Compound	Space group	Case	Method	Result	measured
α-As2Te3	C2/m	-	r2SCAN+rVV10	a 14.64 Å; b 4.020 Å; c lattice constant 9.999 Å	a = 14.342, b = 4.016, c = 9.89 Å (300 K, powder X-ray diffraction, on the paper's own axes)
BaVF₆ (barium vanadium fluoride)	No. 148	(11-20) face, t_film = 7.4 Å	r2SCAN meta-GGA	calculated VBM–CBM gap 0.86 eV	-
Mg₂Hf₂Pt₃ intermetallic	No. 166	Ta-for-Hf substitution (TaHf), 1 out of 8	HSE06 hybrid DFT	electronic density of states near the Fermi level (within about 0.4 eV) 0.378 states/eV per atom	-
Sr2HfSnO6	I4/m	(100) surface, 8.5 Å film	DFT-LDA	EA 3.64 eV	-
TeS	No. 1	Se-for-S substitution (SeS) (site 3 of 3), 1 out of 12	evGW@r2SCAN	calculated max. energy gap near EF 1.079 eV; calculated HOMO-LUMO energy gap ΔEHL 1.079 eV	-
MgHg₂S₃ (magnesium mercury sulfide)	No. 8	-	PET-MAD-S 1.6 (machine-learned potential)	bulk modulus B0 56 GPa	-
TiNbSi₄ (titanium niobium silicide)	No. 12	-	WC	electronic density of states near the Fermi level (within about 0.4 eV) 0.421 states/eV per atom	-
CoGaSn	Ima2	-	PET-OMat-S (machine-learned potential)	cell volume per atom 16.5 A^3/atom	-